We ran r²SCAN+rVV10 shifted to the HSE06 gap on PbGe3Br8 in R-3m and found that its n_⊥c (λ = 589 nm) is 2.53 and its refractive index along the c axis at 589 nm is 2.43. We ran r²SCAN+U on BaGdCo2O5 in P4/mmm and found that its mean Bader basin volume V_Bader of Ba is 21.6 Å^3, its mean Bader basin volume V_Bader of Gd is 13.7 Å^3, its mean Bader basin volume V_Bader of Co is 9.3 Å^3 and its mean Bader basin volume V_Bader of O is 12.2 Å^3. When Eu2In in Pnma is calculated with r2SCAN, the volume-normalised absorption cross-section of a small spherical particle in water over 400–700 nm is 25 μm²/μm³ and the volume-normalised absorption cross-section of a small spherical particle in water over 700–1350 nm is 7.0 μm²/μm³. When CaCrF5 in P21/c is calculated with r²SCAN+U, the V/N is 14 Å^3/atom. Experiment gives CaCrF5 (C2/c) a volume of 14.11 Å³/atom (diffraction).